DFT results

O2RbTl in R-3m / PBEsol / second-order elastic constant C33: 133.2 GPa / second-order elastic constant C44: 29.72 GPa / Voigt-Reuss-Hill Poisson ratio ν_VRH: 0.334 / vL (polycrystal): 3.875 km s⁻¹ / transverse acoustic velocity vT in polycrystalline form: 1.933 km s⁻¹ / Debye characteristic temperature from elastic data: 252.9 K
VMoC in P31m / PBEsol / second-order elastic constant C33: 461.4 GPa / second-order elastic constant C44: 163.0 GPa / Voigt-Reuss-Hill Poisson ratio ν_VRH: 0.282 / vL (polycrystal): 7.984 km s⁻¹ / transverse acoustic velocity vT in polycrystalline form: 4.400 km s⁻¹ / Debye characteristic temperature from elastic data: 648.3 K
InNSr in P4/nmm / HSE06 / second-order elastic constant C33: 157.4 GPa / second-order elastic constant C44: 44.67 GPa / Voigt-Reuss-Hill Poisson ratio ν_VRH: 0.257 / vL (polycrystal): 4.431 km s⁻¹ / transverse acoustic velocity vT in polycrystalline form: 2.533 km s⁻¹ / Debye characteristic temperature from elastic data: 304.6 K
CuGeHfSi in P4/nmm / HSE06 / second-order elastic constant C33: 197.2 GPa / second-order elastic constant C44: 105.9 GPa / Voigt-Reuss-Hill Poisson ratio ν_VRH: 0.234 / vL (polycrystal): 5.245 km s⁻¹ / transverse acoustic velocity vT in polycrystalline form: 3.091 km s⁻¹ / Debye characteristic temperature from elastic data: 407.1 K
AsCu2PSi2Ti2 in P4mm / PBEsol / second-order elastic constant C33: 190.9 GPa / second-order elastic constant C44: 90.76 GPa / Voigt-Reuss-Hill Poisson ratio ν_VRH: 0.248 / vL (polycrystal): 6.684 km s⁻¹ / transverse acoustic velocity vT in polycrystalline form: 3.869 km s⁻¹ / Debye characteristic temperature from elastic data: 534.0 K
FeRhTa in P63/mmc / HSE06 / second-order elastic constant C33: 554.8 GPa / second-order elastic constant C44: 86.08 GPa / Voigt-Reuss-Hill Poisson ratio ν_VRH: 0.294 / vL (polycrystal): 5.713 km s⁻¹ / transverse acoustic velocity vT in polycrystalline form: 3.084 km s⁻¹ / Debye characteristic temperature from elastic data: 429.6 K
Cu2PS4 in I-42m / HSE06 (remark: doubtful: it relaxed to a cell whose proportions differ from the given one's by over 8%) / second-order elastic constant C33: 61.67 GPa / second-order elastic constant C44: 16.06 GPa / Voigt-Reuss-Hill Poisson ratio ν_VRH: 0.339 / vL (polycrystal): 4.492 km s⁻¹ / transverse acoustic velocity vT in polycrystalline form: 2.218 km s⁻¹ / Debye characteristic temperature from elastic data: 273.2 K
MnOsAl in P4/nmm / r2SCAN / second-order elastic constant C33: 333.0 GPa / second-order elastic constant C44: 209.6 GPa / Voigt-Reuss-Hill Poisson ratio ν_VRH: 0.262 / vL (polycrystal): 6.151 km s⁻¹ / transverse acoustic velocity vT in polycrystalline form: 3.495 km s⁻¹ / Debye characteristic temperature from elastic data: 498.1 K
Ag3BaSi in I4mm / HSE06 / second-order elastic constant C33: 85.65 GPa / second-order elastic constant C44: 21.35 GPa / Voigt-Reuss-Hill Poisson ratio ν_VRH: 0.314 / vL (polycrystal): 3.560 km s⁻¹ / transverse acoustic velocity vT in polycrystalline form: 1.853 km s⁻¹ / Debye characteristic temperature from elastic data: 215.2 K
Ag5Sn in R32 / PBEsol / second-order elastic constant C33: 169.8 GPa / second-order elastic constant C44: 29.34 GPa / Drude plasma energy ħω_p averaged over directions: 6.260 eV / intraband plasma energy for polarisation parallel to the basal plane: 6.250 eV / Drude plasma energy ħω_p along the c axis: 6.280 eV / orientation-averaged ρλ product: 12.81 10⁻¹⁶ Ω m²
Co2In2Sr in I4/mmm / r2SCAN / second-order elastic constant C33: 129.0 GPa / second-order elastic constant C44: 44.08 GPa / Voigt-Reuss-Hill Poisson ratio ν_VRH: 0.311 / vL (polycrystal): 4.277 km s⁻¹ / transverse acoustic velocity vT in polycrystalline form: 2.239 km s⁻¹ / Debye characteristic temperature from elastic data: 273.1 K
C3SiTaW in P3m1 / HSE06 / second-order elastic constant C33: 458.7 GPa / second-order elastic constant C44: 61.39 GPa / Voigt-Reuss-Hill Poisson ratio ν_VRH: 0.317 / vL (polycrystal): 6.220 km s⁻¹ / transverse acoustic velocity vT in polycrystalline form: 3.220 km s⁻¹ / Debye characteristic temperature from elastic data: 465.1 K
Pb4SSeTe2 in R-3m / LDA / second-order elastic constant C33: 78.71 GPa / second-order elastic constant C44: 52.39 GPa / Voigt-Reuss-Hill Poisson ratio ν_VRH: 0.251 / vL (polycrystal): 3.382 km s⁻¹ / transverse acoustic velocity vT in polycrystalline form: 1.950 km s⁻¹ / Debye characteristic temperature from elastic data: 210.5 K
InLaCuGa2 in I-4m2 / PBEsol / second-order elastic constant C33: 142.7 GPa / second-order elastic constant C44: 57.68 GPa / Drude plasma energy ħω_p averaged over directions: 4.245 eV / intraband plasma energy for polarisation parallel to the basal plane: 4.397 eV / Drude plasma energy ħω_p along the c axis: 3.924 eV / orientation-averaged ρλ product: 19.85 10⁻¹⁶ Ω m²
Hf2Mo3Pt in R-3m / HSE06 / second-order elastic constant C33: 356.4 GPa / second-order elastic constant C44: 64.67 GPa / Voigt-Reuss-Hill Poisson ratio ν_VRH: 0.355 / vL (polycrystal): 4.852 km s⁻¹ / transverse acoustic velocity vT in polycrystalline form: 2.301 km s⁻¹ / Debye characteristic temperature from elastic data: 296.9 K
C40 CrSi2 in P6222 / r2SCAN / second-order elastic constant C33: 457.9 GPa / second-order elastic constant C44: 170.2 GPa / Voigt-Reuss-Hill Poisson ratio ν_VRH: 0.183 / vL (polycrystal): 9.381 km s⁻¹ / transverse acoustic velocity vT in polycrystalline form: 5.845 km s⁻¹ / Debye characteristic temperature from elastic data: 847.4 K [measured: C33 = 385.2 GPa (single crystal), C44 = 149.1 GPa (single crystal), Poisson's ratio = 0.18, Debye temperature = 793 K (single crystal, from elastic constants, from the single-crystal elastic constants of Nakamura)]
Cd2Mg4S5Se in R3m / PBE0 / second-order elastic constant C33: 91.91 GPa / second-order elastic constant C44: 17.23 GPa / Voigt-Reuss-Hill Poisson ratio ν_VRH: 0.349 / vL (polycrystal): 5.098 km s⁻¹ / transverse acoustic velocity vT in polycrystalline form: 2.458 km s⁻¹ / Debye characteristic temperature from elastic data: 284.6 K
CuHf4Zr in P4/mmm / PBEsol / second-order elastic constant C33: 148.0 GPa / second-order elastic constant C44: 64.81 GPa / Drude plasma energy ħω_p averaged over directions: 3.936 eV / intraband plasma energy for polarisation parallel to the basal plane: 4.383 eV / Drude plasma energy ħω_p along the c axis: 2.837 eV / orientation-averaged ρλ product: 11.67 10⁻¹⁶ Ω m²
NSc6Sn2 in P-3m1 / PBEsol / second-order elastic constant C33: 159.1 GPa / second-order elastic constant C44: 51.25 GPa / Voigt-Reuss-Hill Poisson ratio ν_VRH: 0.235 / vL (polycrystal): 5.642 km s⁻¹ / transverse acoustic velocity vT in polycrystalline form: 3.321 km s⁻¹ / Debye characteristic temperature from elastic data: 407.5 K
AuZn4Zr in P6/mmm / PBEsol / second-order elastic constant C33: 187.2 GPa / second-order elastic constant C44: 37.19 GPa / Drude plasma energy ħω_p averaged over directions: 5.245 eV / intraband plasma energy for polarisation parallel to the basal plane: 4.671 eV / Drude plasma energy ħω_p along the c axis: 6.238 eV / orientation-averaged ρλ product: 11.95 10⁻¹⁶ Ω m²
Ca3CuAg2 in P4/mmm / HSE06 / second-order elastic constant C33: 44.80 GPa / second-order elastic constant C44: 13.88 GPa / Voigt-Reuss-Hill Poisson ratio ν_VRH: 0.331 / vL (polycrystal): 3.406 km s⁻¹ / transverse acoustic velocity vT in polycrystalline form: 1.711 km s⁻¹ / Debye characteristic temperature from elastic data: 194.1 K
Co2Cr in P63/mmc / HSE06 / second-order elastic constant C33: 539.0 GPa / second-order elastic constant C44: 118.2 GPa / Voigt-Reuss-Hill Poisson ratio ν_VRH: 0.378 / vL (polycrystal): 6.474 km s⁻¹ / transverse acoustic velocity vT in polycrystalline form: 2.870 km s⁻¹ / Debye characteristic temperature from elastic data: 444.4 K
KNa2VO4 in I-42m / vdW-DF3-opt2 / second-order elastic constant C33: 43.95 GPa / second-order elastic constant C44: 20.96 GPa / Voigt-Reuss-Hill Poisson ratio ν_VRH: 0.320 / vL (polycrystal): 5.038 km s⁻¹ / transverse acoustic velocity vT in polycrystalline form: 2.594 km s⁻¹ / Debye characteristic temperature from elastic data: 350.3 K
AlAs3BiIn3 in R3m / PBEsol / second-order elastic constant C33: 92.72 GPa / second-order elastic constant C44: 18.97 GPa / Voigt-Reuss-Hill Poisson ratio ν_VRH: 0.318 / vL (polycrystal): 3.718 km s⁻¹ / transverse acoustic velocity vT in polycrystalline form: 1.921 km s⁻¹ / Debye characteristic temperature from elastic data: 208.4 K
InRu3V2 in P4/mmm / HSE06 / second-order elastic constant C33: 270.2 GPa / second-order elastic constant C44: 93.38 GPa / Voigt-Reuss-Hill Poisson ratio ν_VRH: 0.304 / vL (polycrystal): 5.822 km s⁻¹ / transverse acoustic velocity vT in polycrystalline form: 3.088 km s⁻¹ / Debye characteristic temperature from elastic data: 422.1 K
AuBa2IO2 in R-3m / PBEsol / second-order elastic constant C33: 64.52 GPa / second-order elastic constant C44: 12.12 GPa / Voigt-Reuss-Hill Poisson ratio ν_VRH: 0.355 / vL (polycrystal): 3.121 km s⁻¹ / transverse acoustic velocity vT in polycrystalline form: 1.478 km s⁻¹ / Debye characteristic temperature from elastic data: 163.4 K
O2Sc2Te in P-3m1 / PBEsol / second-order elastic constant C33: 207.7 GPa / second-order elastic constant C44: 74.08 GPa / Voigt-Reuss-Hill Poisson ratio ν_VRH: 0.278 / vL (polycrystal): 6.167 km s⁻¹ / transverse acoustic velocity vT in polycrystalline form: 3.419 km s⁻¹ / Debye characteristic temperature from elastic data: 455.1 K
GaNi2Ti3 in P4/mmm / PBEsol / second-order elastic constant C33: 206.2 GPa / second-order elastic constant C44: 63.70 GPa / Voigt-Reuss-Hill Poisson ratio ν_VRH: 0.363 / vL (polycrystal): 5.615 km s⁻¹ / transverse acoustic velocity vT in polycrystalline form: 2.605 km s⁻¹ / Debye characteristic temperature from elastic data: 364.1 K
PtRhTa in P63/mmc / HSE06 / second-order elastic constant C33: 446.1 GPa / second-order elastic constant C44: 54.48 GPa / Voigt-Reuss-Hill Poisson ratio ν_VRH: 0.364 / vL (polycrystal): 4.753 km s⁻¹ / transverse acoustic velocity vT in polycrystalline form: 2.198 km s⁻¹ / Debye characteristic temperature from elastic data: 296.3 K
Ag3Ni2Zr in P6/mmm / PBEsol / second-order elastic constant C33: 231.5 GPa / second-order elastic constant C44: 43.63 GPa / Voigt-Reuss-Hill Poisson ratio ν_VRH: 0.337 / vL (polycrystal): 4.861 km s⁻¹ / transverse acoustic velocity vT in polycrystalline form: 2.408 km s⁻¹ / Debye characteristic temperature from elastic data: 318.1 K
IrCuAl2 in P63mc / PBEsol / second-order elastic constant C33: 238.1 GPa / second-order elastic constant C44: 39.90 GPa / Voigt-Reuss-Hill Poisson ratio ν_VRH: 0.341 / vL (polycrystal): 5.122 km s⁻¹ / transverse acoustic velocity vT in polycrystalline form: 2.516 km s⁻¹ / Debye characteristic temperature from elastic data: 345.7 K
Lu4SnN2S in P-6m2 / PBEsol / second-order elastic constant C33: 242.2 GPa / second-order elastic constant C44: 88.32 GPa / Voigt-Reuss-Hill Poisson ratio ν_VRH: 0.221 / vL (polycrystal): 4.723 km s⁻¹ / transverse acoustic velocity vT in polycrystalline form: 2.829 km s⁻¹ / Debye characteristic temperature from elastic data: 361.2 K